| Crystal | Symmetry | Method | Result | expt. |
|---|---|---|---|---|
| Ca2La4Co3Ni | Cm | r²SCAN | calculated density 5.419 g/cm^3; average nearest-neighbor distance ⟨dNN⟩ 2.826 Å; lattice parameter a 7.826 Å; b-axis length 7.830 Å; unit cell dimension c 8.928 Å; angle between the a and c axes of the conventional cell 102.6 ° | - |
| BaZrN2 | I-42d | HSE06 | calculated density 5.520 g/cm^3; average nearest-neighbor distance ⟨dNN⟩ 2.241 Å; lattice parameter a 5.971 Å; unit cell dimension c 8.660 Å; ⟨dNN⟩ (Zr site, 4-fold coordination) 2.071 Å | - |
| BeAg2Br4 | I-42m, tetragonal | r²SCAN | calculated density 4.376 g/cm^3; average nearest-neighbor distance ⟨dNN⟩ 2.340 Å; lattice parameter a 6.204 Å; unit cell dimension c 10.73 Å; ⟨dNN⟩ (Ag site, 4-fold coordination) 2.698 Å | - |
| BaInSiH | P3m1 | HSE06 | calculated density 5.017 g/cm^3; average nearest-neighbor distance ⟨dNN⟩ 2.304 Å; lattice parameter a 4.492 Å; unit cell dimension c 5.328 Å; ⟨dNN⟩ (Si site, 3-fold coordination) 2.649 Å | - |
| RbTaSI4 | C2, monoclinic | PBEsol | calculated density 5.248 g/cm^3; average nearest-neighbor distance ⟨dNN⟩ 2.736 Å; lattice parameter a 13.93 Å; b-axis length 4.798 Å; unit cell dimension c 7.997 Å; angle between the a and c axes of the conventional cell 107.4 ° | - |
| In3Ga2AsP4 | Imm2, orthorhombic | r²SCAN | calculated density 4.732 g/cm^3; average nearest-neighbor distance ⟨dNN⟩ 2.479 Å; lattice parameter a 4.065 Å; b-axis length 4.065 Å; unit cell dimension c 29.00 Å; ⟨dNN⟩ (P site, 4-fold coordination) 2.475 Å | - |
| AlGa3P3As | Pm, monoclinic | r²SCAN | calculated density 4.010 g/cm^3; average nearest-neighbor distance ⟨dNN⟩ 2.372 Å; lattice parameter a 6.402 Å; b-axis length 3.885 Å; unit cell dimension c 6.726 Å; angle between the a and c axes of the conventional cell 90.05 ° | - |
| Au3Ga3S3Te2Se | P31m, trigonal | r2SCAN+D3(BJ) | calculated density 7.084 g/cm^3; average nearest-neighbor distance ⟨dNN⟩ 2.444 Å; lattice parameter a 6.468 Å; unit cell dimension c 7.960 Å; ⟨dNN⟩ (Au site, 4-fold coordination) 2.594 Å | - |
| Ce2O2Te | P-3m1 | PBEsol | calculated density 7.233 g/cm^3; average nearest-neighbor distance ⟨dNN⟩ 2.495 Å; lattice parameter a 3.983 Å; unit cell dimension c 7.348 Å; ⟨dNN⟩ (Te site, 6-fold coordination) 3.207 Å | - |
| BeCuAgGeTe4 | I-4, tetragonal | r²SCAN | calculated density 5.812 g/cm^3; average nearest-neighbor distance ⟨dNN⟩ 2.553 Å; lattice parameter a 5.947 Å; unit cell dimension c 12.33 Å; mean nearest-neighbour (NN) distance of copper for a coordination number of 4 2.555 Å; mean nearest-neighbour (NN) distance of silver for a coordination number of 4 2.726 Å | - |
| CdZn4S3Se2 | R3m | r²SCAN | calculated density 4.751 g/cm^3; average nearest-neighbor distance ⟨dNN⟩ 2.390 Å; lattice parameter a 3.949 Å; unit cell dimension c 48.76 Å; ⟨dNN⟩ (Cd site, 4-fold coordination) 2.506 Å | - |
| TiRu3 | Pm-3m, cubic | r²SCAN | calculated density 10.42 g/cm^3; average nearest-neighbor distance ⟨dNN⟩ 2.705 Å; lattice parameter a 3.825 Å; ⟨dNN⟩ (Ru site, 12-fold coordination) 2.705 Å | - |
| CaZrCu2 | P4/mmm, tetragonal | r²SCAN | calculated density 5.469 g/cm^3; average nearest-neighbor distance ⟨dNN⟩ 2.840 Å; lattice parameter a 3.377 Å; unit cell dimension c 6.880 Å; ⟨dNN⟩ (Cu site, 13-fold coordination) 3.068 Å | - |
| GeMo3C3Sn | Amm2, orthorhombic | r²SCAN | calculated density 6.789 g/cm^3; average nearest-neighbor distance ⟨dNN⟩ 2.112 Å; lattice parameter a 3.420 Å; b-axis length 7.305 Å; unit cell dimension c 10.09 Å; mean distance between the Mo site and its first-shell neighbors 2.040 Å | - |
| HfMoN2 | P312, trigonal | r²SCAN | calculated density 11.51 g/cm^3; average nearest-neighbor distance ⟨dNN⟩ 2.224 Å; lattice parameter a 5.114 Å; unit cell dimension c 5.777 Å; ⟨dNN⟩ (Hf site, 6-fold coordination) 2.243 Å | - |
| LaLuS3 | Pnma, orthorhombic | HSE06 | calculated density 5.574 g/cm^3; average nearest-neighbor distance ⟨dNN⟩ 2.689 Å; lattice parameter a 7.332 Å; b-axis length 9.900 Å; unit cell dimension c 6.731 Å; mean distance between the S site and its first-shell neighbors 2.751 Å | - |
| In2S | P-3m1, trigonal | r²SCAN | calculated density 5.690 g/cm^3; average nearest-neighbor distance ⟨dNN⟩ 2.842 Å; lattice parameter a 3.992 Å; unit cell dimension c 5.532 Å; ⟨dNN⟩ (S site, 6-fold coordination) 2.842 Å | In2S (phase not stated): density 5.87 g/cm³ |
| Zn6HgS6Se | R3m, rhombohedral | HSE06 | calculated density 4.836 g/cm^3; average nearest-neighbor distance ⟨dNN⟩ 2.362 Å; lattice parameter a 3.907 Å; unit cell dimension c 67.34 Å; ⟨dNN⟩ (Zn site, 4-fold coordination) 2.376 Å | - |
| Rb2CdBr4 | I4/mmm, tetragonal | r²SCAN | calculated density 3.870 g/cm^3; average nearest-neighbor distance ⟨dNN⟩ 2.938 Å; lattice parameter a 5.518 Å; unit cell dimension c 17.00 Å; ⟨dNN⟩ (Cd site, 6-fold coordination) 2.753 Å | - |
| PdIn | P6/mmm, hexagonal | r²SCAN | calculated density 9.043 g/cm^3; average nearest-neighbor distance ⟨dNN⟩ 2.769 Å; lattice parameter a 5.607 Å; unit cell dimension c 4.476 Å; closest interatomic contact involving palladium 2.762 Å | - |
| ZnSc4C2S | P-6m2 | PBEsol | calculated density 3.925 g/cm^3; average nearest-neighbor distance ⟨dNN⟩ 2.418 Å; lattice parameter a 3.352 Å; unit cell dimension c 13.10 Å; ⟨dNN⟩ (Zn site, 12-fold coordination) 3.208 Å | - |
| La3Y3Al2C2 | Fmmm | r²SCAN | calculated density 4.873 g/cm^3; average nearest-neighbor distance ⟨dNN⟩ 2.719 Å; lattice parameter a 9.852 Å; b-axis length 10.16 Å; unit cell dimension c 10.37 Å; mean nearest-neighbour (NN) distance of yttrium for a coordination number of 2 2.464 Å | - |
| AuGaTe2 | I-42d, tetragonal | r²SCAN | calculated density 7.203 g/cm^3; average nearest-neighbor distance ⟨dNN⟩ 2.676 Å; lattice parameter a 6.261 Å; unit cell dimension c 12.28 Å; ⟨dNN⟩ (Au site, 4-fold coordination) 2.730 Å | - |
| TaMoSi2P2 | P4mm, tetragonal | PBEsol | calculated density 7.599 g/cm^3; average nearest-neighbor distance ⟨dNN⟩ 2.517 Å; lattice parameter a 3.381 Å; unit cell dimension c 7.553 Å; ⟨dNN⟩ (Mo site, 9-fold coordination) 2.579 Å | - |
| TaCo3 | Pmmn, orthorhombic | r²SCAN | calculated density 12.14 g/cm^3; average nearest-neighbor distance ⟨dNN⟩ 2.446 Å; lattice parameter a 4.200 Å; b-axis length 4.979 Å; unit cell dimension c 4.678 Å; ⟨dNN⟩ (Co site, 12-fold coordination) 2.586 Å | TaCo3 (α, Cu3Au type, Pm-3m): density 12.25 g/cm³ (X-ray density, metastable phase, X-ray diffraction) |
| NaLiSe | R-3m | HSE06 | calculated density 2.919 g/cm^3; average nearest-neighbor distance ⟨dNN⟩ 2.648 Å; lattice parameter a 4.353 Å; unit cell dimension c 22.65 Å; mean distance between the Li site and its first-shell neighbors 2.601 Å | - |
| LaNi2P2 | I4/mmm, tetragonal | PBEsol | calculated density 7.089 g/cm^3; average nearest-neighbor distance ⟨dNN⟩ 2.439 Å; lattice parameter a 3.961 Å; unit cell dimension c 9.502 Å; ⟨dNN⟩ (La site, 16-fold coordination) 3.078 Å | a = 4.007, c = 9.632 Å (diffraction) |
| Hf5Cu | P4/mmm | r²SCAN | calculated density 12.93 g/cm^3; average nearest-neighbor distance ⟨dNN⟩ 2.973 Å; lattice parameter a 3.154 Å; unit cell dimension c 12.34 Å; ⟨dNN⟩ (Cu site, 12-fold coordination) 2.932 Å | - |
| GdAgGa2Al | I-4m2, tetragonal | PBEsol | calculated density 7.653 g/cm^3; average nearest-neighbor distance ⟨dNN⟩ 2.621 Å; lattice parameter a 4.124 Å; unit cell dimension c 11.01 Å; ⟨dNN⟩ (Gd site, 16-fold coordination) 3.296 Å | - |
| cubic BaNbO3 | - | r²SCAN | calculated density 6.704 g/cm^3; average nearest-neighbor distance ⟨dNN⟩ 2.220 Å; lattice parameter a 4.100 Å; ⟨dNN⟩ (Ba site, 12-fold coordination) 2.899 Å | a = 4.085 Å (perovskite, first of two samples, powder diffraction) |
| RbNa4AuP2 | R-3m, rhombohedral | HSE06 | calculated density 3.478 g/cm^3; average nearest-neighbor distance ⟨dNN⟩ 2.832 Å; lattice parameter a 4.968 Å; unit cell dimension c 29.24 Å; mean distance between the Na site and its first-shell neighbors 3.263 Å | - |
| FrAu3S2 | P-3m1, trigonal | r²SCAN | calculated density 7.861 g/cm^3; average nearest-neighbor distance ⟨dNN⟩ 2.584 Å; lattice parameter a 6.385 Å; unit cell dimension c 5.253 Å; ⟨dNN⟩ (Au site, 2-fold coordination) 2.325 Å | - |